Measurements on ZrSiO4 (α, I41/amd) find a density of 4.7 g/cm³. PBE predicts that ZrSiO4 (space group P-3m1) has a density of 2.216 g/cm³, a mean distance to the nearest neighbour of 1.755 Å, a lattice constant a of 5.550 Å, a lattice constant c of 10.30 Å and a mean distance from the Zr site to its 4 nearest neighbours of 1.932 Å.
MACE-MPA-0 (machine-learned potential) predicts that AlGa2P2N (space group P3m1) has a bulk modulus of 99 GPa.
PBE predicts that Co4NiSi10 (space group R-3m) (-4.5% biaxial strain in the (10-10) plane) has a density of states within about 0.4 eV of the Fermi level of 0.284 states/eV per atom, an energy relative to the unstrained cell of 53.36 meV/atom and a mean in-plane stress, positive in tension of -15.61 GPa.
MACE-MPA-0 (machine-learned potential) predicts that CuMg3O4 (space group Pm-3m) (on the lattice of Mg3CdO4) has a shear modulus (Hill average) of 55.19 GPa, a Young's modulus (Hill average) of 136.3 GPa, an elastic constant C11 of 115.7 GPa, an elastic constant C12 of 70.47 GPa, an elastic constant C44 of 98.79 GPa and a Poisson's ratio (Hill average) of 0.234.
PET-OMat-S (machine-learned potential) predicts that HfZr2TiO8 (space group C222) (+0.8% uniaxial strain along [001]) has a volume of 13.8 Å³ per atom.
r2SCAN gives W2GeSi3 (space group Cm) (-1% uniaxial strain along [001]) a volume of 13.7 Å³ per atom.
PBEsol gives Ca3BPO3 (space group P6_3/mmc) a lowest optical phonon at the zone centre (negative if imaginary) of 80.91 cm⁻¹.
HSE06 predicts that BiPbO3 (space group Pm-3m) has a calculated band gap of 0.00 eV.
Experiment gives unstrained AlN (P63mc) a volume of 10.43 Å³/atom (diffraction). SevenNet-l3i5 (machine-learned potential) gives layered hexagonal AlN (-1.5% biaxial strain in the (10-10) plane) a volume of 9.7 Å³ per atom.
PBEsol gives Ni4CoSi10 (space group I4/m) (+2% biaxial strain in the (001) plane) (remark: doubtful) an energy relative to the unstrained cell of 5.953 meV/atom.
r2SCAN predicts that HfAl2SrO6 (space group R32) has a density of 6.789 g/cm³, a mean distance to the nearest neighbour of 1.955 Å, a lattice constant a of 5.255 Å, a lattice constant c of 12.77 Å and a mean distance from the Sr site to its 12 nearest neighbours of 2.652 Å.
WC predicts that Ti2SrPbO6 (space group P4mm) (-3% uniaxial strain along [110]) has a calculated smallest direct gap of 2.318 eV.
PBE+D3(BJ) predicts that Ga2In2SSe3 (space group P3m1) (+1.5% biaxial strain in the (0001) plane) (remark: without LO-TO splitting) has a highest zone-center phonon frequency of 278 cm⁻¹.
revPBE gives SnCdF6 (space group R-3) (remark: doubtful) a hole mass (harmonic mean over directions) of 3.228 m_e.
PET-OMat-S (machine-learned potential) predicts that Ge4SSeTe2 (space group C2/m) (at 3 GPa) has a volume of 22.9 Å³ per atom.
r2SCAN predicts that Sn3TiS4Se4 (space group C2/m) (+2.4% uniaxial strain along [001]) has a lattice constant a of 12.61 Å, a lattice constant b of 7.686 Å, a lattice constant c of 7.498 Å, a density of 4.703 g/cm³, a mean distance to the nearest neighbour of 2.564 Å and a shortest distance from S to its first shell of neighbours of 2.480 Å.
SevenNet-0+D3(BJ) (machine-learned potential) predicts that Cs4BiTaF12 (space group P-3m1) (-1% uniaxial strain along [1-100]) has a volume of 22.4 Å³ per atom.
Experimentally, ZrN (Fm-3m) has a volume of 11.99 Å³/atom (diffraction). PBEsol predicts that rock-salt ZrN (space group Fm-3m) has a volume of 11.8 Å³ per atom.
PBE+D3(BJ) predicts that La2Cl3I3 (space group Amm2) has a lattice constant a of 9.450 Å, a lattice constant b of 4.311 Å, a lattice constant c of 12.34 Å, a density of 5.052 g/cm³, a mean distance to the nearest neighbour of 3.025 Å and a shortest distance from I to its first shell of neighbours of 3.262 Å.
Experiment gives TiPbO3 (P4mm) a C33 of 60 GPa (single crystal, Brillouin scattering), a C44 of 71 GPa (single crystal, Brillouin scattering), a Poisson's ratio of 0.2 (perovskite, ceramic, approximate) and a Debye temperature of 337 K (polycrystal, calorimetric, specific heat). LDA predicts that tetragonal TiPbO3 has an elastic constant C33 of 79.11 GPa, an elastic constant C44 of 62.59 GPa, a Poisson's ratio (Hill average) of 0.267, a longitudinal speed of sound in a polycrystal of 4.721 km/s, a transverse speed of sound in a polycrystal of 2.660 km/s and an elastic Debye temperature of 383.5 K.
PBE predicts that Al4PAs3 (space group Amm2) has a mean electron effective mass of 0.31 electron masses.
PBE0@PBE predicts that MgSn5O6 (space group P4mm) (+1.6% biaxial strain in the (001) plane) has a calculated smallest direct gap of 2.728 eV.
SevenNet-0 (machine-learned potential) gives NiMnP (space group P-62m) (-3.6% biaxial strain in the (0001) plane) a volume of 11.0 Å³ per atom.
revPBE predicts that hexagonal close-packed Rh has a density of states within about 0.2 eV of the Fermi level of 1.750 states/eV per atom.